crystal & space group & system & lab value & method & remark & volume [Å³/atom] \\
\hline
MoCoSi$_{4}$ & #166 & - & - & MACE-MPA-0 (machine-learned potential) & - & 14.0 \\
CuO & P42/mmc & - & CuO (C2/c): volume = 9.85 Å³/atom (diffraction) & DFT (PBE) & - & 11.2 \\
ScTaV2Re2 & Imm2 & at 4 GPa & - & DFT (PBEsol) & - & 15.5 \\
Sc$_{3}$Ga$_{2}$AlN$_{6}$ & #156 & +3% biaxial strain in the (0001) plane & - & MACE-MPA-0 (machine-learned potential) & - & 13.2 \\
BaMn$_{2}$As$_{2}$ & #139 & - & - & DFT (PBE) & not the ground state & 20.5 \\
CuF2 & P42/mnm & -1.2% biaxial strain in the (001) plane & unstrained CuF2 (P21/c): volume = 11.57 Å³/atom (diffraction) & DFT (PBEsol) & - & 11.1 \\
BaSr$_{2}$Ti$_{3}$O$_{9}$ & #65 & - & - & WC & - & 12.1 \\
GeBi3SbS7 & P3m1 & - & - & DFT (LDA) & - & 23.1 \\
ordered Mg$_{0.75}$Zn$_{0.25}$Te & #215 & +1% biaxial strain in the (111) plane & - & DFT (PBE) & - & 33.6 \\
SrCaNb$_{2}$O$_{6}$ & #123 & - & - & DFT (PBEsol) & - & 12.8 \\
3R-MoS$_{2}$ & - & +3.6% uniaxial strain along [11-20] & unstrained MoS2 (R3m): volume = 17.73 Å³/atom (diffraction) & PBE+D3(BJ) & - & 17.5 \\
ordered Hf$_{0.4}$Zr$_{0.6}$N & #12 & - & - & PET-OMat-S (machine-learned potential) & - & 11.9 \\
Hf2Ag & I4/mmm & - & - & DFT (PBEsol) & - & 20.0 \\
HfSn$_{2}$SiO$_{8}$ & #47 & - & - & DFT (PBEsol) & - & 11.3 \\
ZrSb2 & Fddd & - & ZrSb2 (Pnnm): volume = 24.13 Å³/atom (diffraction) & MACE-MPA-0 (machine-learned potential) & - & 23.0 \\
Pb$_{2}$ZrSnO$_{6}$ & #123 & at 4 GPa & - & DFT (LDA) & - & 13.3 \\
Pt$_{2}$PdRuGe$_{2}$Si$_{2}$ & #6 & - & - & MACE-MPA-0 (machine-learned potential) & - & 15.5 \\
vacancy-ordered double perovskite Rb2SnBr6 & Fm-3m & - & - & DFT (r2SCAN) & - & 34.5 \\
ordered Ge$_{0.25}$Si$_{0.75}$ & #160 & at 1 GPa & - & PET-OMAD-S (machine-learned potential) & - & 20.4 \\
Ni$_{2}$Sn & #194 & - & - & DFT (PBEsol) & - & 13.5 \\
θ-Al$_{2}$O$_{3}$ & #12 & +2% biaxial strain in the (001) plane & unstrained Al2O3 (C2/m): volume = 9.37 Å³/atom (diffraction) & PET-OMAD-S+D3(BJ) (machine-learned potential) & - & 9.6 \\
Ir$_{2}$Ni$_{2}$SiGe$_{3}$ & #6 & at 12 GPa & - & PET-OMat-S (machine-learned potential) & - & 13.5 \\
zincblende MnAs & - & - & MnAs (Pnma): volume = 16.73 Å³/atom (diffraction) & DFT (LDA) & - & 19.2 \\
TiGe2O6 & C2 & -2% biaxial strain in the (010) plane & - & SevenNet-l3i5 (machine-learned potential) & - & 15.8 \\